{"formula": "ThOS", "sg": "P4/nmm", "xc": "DFT (r2SCAN)", "volume [Å³ per atom]": 17.9, "lab value": "volume 17.66 Å³/atom (diffraction)"}
{"formula": "Zn₃SeS₂", "sg": "Fdd2, #43", "xc": "r²SCAN+rVV10", "volume [Å³ per atom]": 20.3}
{"formula": "calcium scandium oxide (Ca₃Sc₄O₉)", "sg": "R32, #155", "xc": "DFT (r2SCAN)", "volume [Å³ per atom]": 12.9}
{"formula": "calcium palladium arsenide (Ca₃Pd₂As₃)", "sg": "Cmcm, #63", "case": "no spin", "xc": "DFT (r2SCAN)", "volume [Å³ per atom]": 21.8}
{"formula": "TlIn3", "sg": "Pm-3m", "xc": "DFT (r2SCAN)", "volume [Å³ per atom]": 27.3}
{"formula": "Gd₄Co₃Ga₁₆ intermetallic", "sg": "P4/mmm, #123", "xc": "DFT (r2SCAN)", "volume [Å³ per atom]": 17.3}
{"formula": "ErMg₅Rh₆ intermetallic", "sg": "Cmmm, #65", "xc": "DFT (r2SCAN)", "volume [Å³ per atom]": 15.4}
{"formula": "Cu₃AsS₄", "sg": "P-43m, #215", "xc": "DFT (r2SCAN)", "volume [Å³ per atom]": 18.2, "lab value": "Cu3AsS4 (Pmn21): volume 18.27 Å³/atom (diffraction)"}